Benchmark for HgCePd (P-62m)

Lattice constant a. Calculations give 7.656 Å with DFT-PBEsol. Experiment gives 7.728 Å.

Lattice constant c. Calculations give 3.84 Å with DFT-PBEsol. In the lab it is 3.953 Å.